Computed values

r2SCAN+D4 gives ordered CdSe0.25S0.75 [P-43m] (remark: without LO-TO splitting) a highest optical phonon frequency at Γ of 281 cm-1. Stillinger-Weber (force field) predicts that Cd2ZnTe3 [Cm] (remark: without LO-TO splitting) has a highest optical phonon frequency at Γ of 259 cm-1. DFT (PBEsol) gives tetragonal WSi2 [I4/mmm] (-1.2% biaxial strain parallel to (001)) (remark: without LO-TO splitting) a highest optical phonon frequency at Γ of 449 cm-1. Measurements on WSi2 (I4/mmm) find a highest zone-centre phonon of 450 cm⁻¹ (film, Raman scattering). DFT (PBE) gives a 2D sheet of ordered Bi2Se1.5Te1.5 (in the Bi4S3Te3 lattice) (remark: without LO-TO splitting) a highest optical phonon frequency at Γ of 166 cm-1.